barium lead niobium oxide Ba₃PbNb₂O₉ in P6₃/mmc, no. 194, (0001) in-plane biaxial strain of -0.5% | AM05 | calculated band gap: 2.62 eV
BaPbTi2O6 in Pmm2, +1.6% biaxial strain in the (010) plane, other dimensions held | hybrid DFT (HSE06) | calculated band gap: 3.32 eV
SrHCl (strontium hydride chloride) in P4/nmm, no. 129 | GW (G0W0@PBE) | calculated band gap: 6.14 eV
Cd₂Zn₆S₆TeSe in Pm, no. 6, +3% equibiaxial strain in (100), other strain components zero | HSE06@PBE | calculated band gap: 1.38 eV
CsCl-type MnHg | SCAN | calculated band gap: 0.00 eV [experiment: band gap 0 eV (metallic, no gap)]
ordered Ge₀.₅Si₀.₅O₂ in Cmmm, no. 65, uniaxially strained by +3% along [100] | PBE0 | calculated band gap: 5.52 eV
Hf2TiO6 in I4/mmm, at 8 GPa | DFT (PBEsol) | calculated band gap: 1.49 eV
intermetallic Ni₂GaBi in Pmn2₁, no. 31, uniaxially strained by -1.5% along [001] | DFT (PBE) | calculated band gap: 0.00 eV
GaAl2N3 in P3m1 | DFT (PBEsol) | calculated band gap: 2.78 eV [experiment: GaAl2N3 (alloy, P63mc): band gap 4.87 eV (film, optical transmittance and reflectance)]
HfC in Fm-3m, on the lattice of TaC | DFT (PBEsol) | calculated band gap: 0.00 eV
Sb₂GaAlN₄ in P3m1, no. 156 | DFT (PBEsol) | calculated band gap: 0.00 eV
ordered Ge₀.₂Si₀.₈C in R3m, no. 160, same cell size and shape as SnSi₄C₅ | hybrid DFT (HSE06) | calculated band gap: 2.63 eV